Calculated properties

| crystal | symmetry | case | measured | method | mean atomic volume [Å³/atom] |
|---|---|---|---|---|---|
| NaAuTe | No. 194 | uniaxial strain ∥ [0001]: +1% | unstrained NaAuTe (P63/mmc): volume = 25.54 Å³/atom (diffraction) | PBE | 28.0 |
| wurtzite GaN | P63mc | - | volume = 11.52 Å³/atom (diffraction) | LDA | 11.2 |